Calculated properties

When MgTiRh4Zn2 [#123] is calculated with r2SCAN meta-GGA, the a is 4.271 angstrom and the c-axis length is 6.077 angstrom.
We ran r2SCAN meta-GGA on Si-site As (AsSi) in LaCu2GeSi [#107] (1 in 5) and found that its a is 4.188 angstrom, its c-axis length is 10.07 angstrom, its mean distance between the dopant and its 5 nearest neighbours is 2.552 angstrom and its volume change per atom is 0.686 %.
When Ir substituting for Pt (4-fold site) in Y2Pt3CuGe4 [C222] (1 in 9) is calculated with r2SCAN meta-GGA, the a is 5.928 angstrom, the b-axis length is 5.940 angstrom, the c-axis length is 10.26 angstrom, the mean distance between the dopant and its 4 nearest neighbours is 2.459 angstrom and the volume change per atom is -0.349 %.
We ran r2SCAN meta-GGA on Zr5N2 [#2] and found that its a is 5.532 angstrom, its b-axis length is 6.240 angstrom and its c-axis length is 7.759 angstrom.
We ran r2SCAN meta-GGA on Li2BeSiTe4 [#82] and found that its a is 6.314 angstrom and its c-axis length is 11.06 angstrom.
We ran r2SCAN meta-GGA on Cu-site Zn (ZnCu) (next to 4 Al and 10 Cu) in Ru2Cu7Al3 [#156] (3.57% Zn) and found that its a is 4.107 angstrom, its c-axis length is 10.28 angstrom, its mean distance between the dopant and its 14 nearest neighbours is 2.713 angstrom and its volume change per atom is 0.399 %.
When Cs2MoOF5 [#107] is calculated with HSE06 hybrid DFT, the a is 6.588 angstrom, the c-axis length is 9.250 angstrom, the density is 3.910 g/cc, the nearest-neighbor distance averaged over all atoms is 2.182 angstrom and the minimum nearest-neighbour distance is 1.688 angstrom.
We ran r2SCAN meta-GGA on WIr2Rh [#38] and found that its a is 4.381 angstrom, its b-axis length is 5.488 angstrom and its c-axis length is 9.521 angstrom.
When Ge substituting for Si in HfSn2SiO8 [I-4m2] (1 in 4) is calculated with r2SCAN meta-GGA, the a is 6.704 angstrom, the c-axis length is 6.409 angstrom, the mean distance between the dopant and its 4 nearest neighbours is 1.760 angstrom and the volume change per atom is 0.718 %.
When Cs2LuAgF6 [Fm-3m] is calculated with r2SCAN meta-GGA, the a is 9.161 angstrom, the density is 5.725 g/cc, the nearest-neighbor distance averaged over all atoms is 2.388 angstrom and the minimum nearest-neighbour distance is 2.135 angstrom.
We ran r2SCAN meta-GGA on CsNa2H2F [Immm] and found that its a is 4.146 angstrom, its b-axis length is 4.580 angstrom and its c-axis length is 11.75 angstrom.
When Ba3Mg4Au4 [#71] is calculated with r2SCAN meta-GGA, the a is 4.447 angstrom, the b-axis length is 8.495 angstrom, the c-axis length is 15.77 angstrom, the density is 7.231 g/cc, the nearest-neighbor distance averaged over all atoms is 2.987 angstrom and the mean nearest-neighbour (NN) distance of magnesium for a coordination number of 10 is 3.224 angstrom. As measured, it has a = 4.479, b = 8.431, c = 15.642 Å (single crystal, single-crystal X-ray diffraction, on the paper's own axes).
We ran r2SCAN meta-GGA on Pt substituting for Ni (next to 12 Ni) in Ni7Zn [Fm-3m] (1 in 28) and found that its a is 7.040 angstrom, its mean distance between the dopant and its 12 nearest neighbours is 2.533 angstrom and its volume change per atom is 1.521 %.
We ran r2SCAN meta-GGA on Li substituting for Mg in Mg2Pt9Ni [P4/mmm] (1 in 8) and found that its a is 3.893 angstrom, its c-axis length is 11.71 angstrom, its mean distance between the dopant and its 12 nearest neighbours is 2.749 angstrom and its volume change per atom is -0.170 %.
When Ga-site Sn (SnGa) in InGa2Al3N6 [#157] (1 in 6) is calculated with r2SCAN meta-GGA, the a is 5.583 angstrom, the c-axis length is 5.254 angstrom, the mean distance between the dopant and its 4 nearest neighbours is 2.063 angstrom and the volume change per atom is 2.659 %.
When Si substituting for Al in Ta3Al2C [P4132] (1 in 8) is calculated with r2SCAN meta-GGA, the a is 7.039 angstrom, the mean distance between the dopant and its 12 nearest neighbours is 2.841 angstrom and the volume change per atom is -0.820 %.
We ran r2SCAN meta-GGA on AgCu2Al4 [#107] and found that its a is 2.780 angstrom and its c-axis length is 26.56 angstrom.
When Al substituting for Sn in Au7AgSn2Sb2 [C2/m] (1 in 8) is calculated with DFT (PBEsol), the a is 5.686 angstrom, the b-axis length is 5.689 angstrom, the c-axis length is 16.49 angstrom, the mean distance between the dopant and its 5 nearest neighbours is 2.571 angstrom and the volume change per atom is -0.881 %.
We ran r2SCAN meta-GGA on In-site Mg (MgIn) (site 1 of 3) in Pt3In2 [#194] (1 in 16) and found that its a is 5.604 angstrom, its c-axis length is 13.80 angstrom, its mean distance between the dopant and its 6 nearest neighbours is 2.698 angstrom and its volume change per atom is -0.502 %.
When In3NPSb [#8] is calculated with r2SCAN meta-GGA, the a is 13.59 angstrom, the b-axis length is 4.049 angstrom and the c-axis length is 11.71 angstrom.
When Pb-site Ga (GaPb) in RbPbAs [#186] (1 in 8) is calculated with r2SCAN meta-GGA, the a is 4.365 angstrom, the c-axis length is 12.97 angstrom, the mean distance between the dopant and its 3 nearest neighbours is 2.439 angstrom and the volume change per atom is 0.123 %.
We ran r2SCAN meta-GGA on In substituting for Mg in MgCd2ZnTe4 [P1] (1 in 4) and found that its a is 6.472 angstrom, its b-axis length is 7.917 angstrom, its c-axis length is 12.03 angstrom, its mean distance between the dopant and its 4 nearest neighbours is 2.945 angstrom and its volume change per atom is 1.536 %.
We ran HSE06 hybrid DFT on BaAl4S7 [#31] and found that its a is 14.98 angstrom, its b-axis length is 6.264 angstrom and its c-axis length is 5.916 angstrom. In experiments on BaAl4S7 (Pmn21), a = 14.814, b = 6.218, c = 5.891 Å (293 K, diffraction, on the paper's own axes).
We ran r2SCAN meta-GGA on Zn-site Al (AlZn) (site 6 of 6) in zinc monoxide [#156] (1 in 18) and found that its a is 3.228 angstrom, its c-axis length is 15.70 angstrom, its mean distance between the dopant and its 4 nearest neighbours is 1.795 angstrom and its volume change per atom is -0.023 %.
We ran r2SCAN meta-GGA on Al-site Ge (GeAl) in Y2CoAl [#123] (1 in 8) and found that its a is 3.479 angstrom, its c-axis length is 7.170 angstrom, its mean distance between the dopant and its 14 nearest neighbours is 3.311 angstrom and its volume change per atom is -0.422 %.
We ran r2SCAN meta-GGA on Ge-site Si (SiGe) in YRu2Ge2 [#139] (1 in 10) and found that its a is 4.234 angstrom, its c-axis length is 9.775 angstrom, its mean distance between the dopant and its 5 nearest neighbours is 2.390 angstrom and its volume change per atom is -0.655 %.
We ran DFT (PBEsol) on Rh-site Co (CoRh) in SmRhSi3 [#107] (1 in 5) and found that its a is 4.140 angstrom, its c-axis length is 9.745 angstrom, its mean distance between the dopant and its 5 nearest neighbours is 2.226 angstrom and its volume change per atom is -1.631 %.
We ran r2SCAN meta-GGA on KAgRuF6 [#149] and found that its a is 6.011 angstrom and its c-axis length is 5.018 angstrom.
We ran r2SCAN meta-GGA on C-site O (OC) (site 2 of 4) in NbTi5C6 [#10] (1 in 24) and found that its a is 5.330 angstrom, its b-axis length is 3.079 angstrom, its c-axis length is 7.543 angstrom, its mean distance between the dopant and its 6 nearest neighbours is 2.219 angstrom and its volume change per atom is -0.156 %.
When alpha-TiAu is calculated with r2SCAN meta-GGA, the a is 3.324 angstrom and the c-axis length is 6.094 angstrom. In the lab, it shows a = 3.335, c = 6.028 Å.
We ran r2SCAN meta-GGA on TaNi [#129] and found that its a is 3.140 angstrom and its c-axis length is 5.780 angstrom.
We ran r2SCAN meta-GGA on Mo-site Sb (SbMo) (site 1 of 2) in BaMo6Te6 [#174] (1 in 12) and found that its a is 9.720 angstrom, its c-axis length is 4.598 angstrom, its mean distance between the dopant and its 10 nearest neighbours is 2.901 angstrom and its volume change per atom is 1.344 %.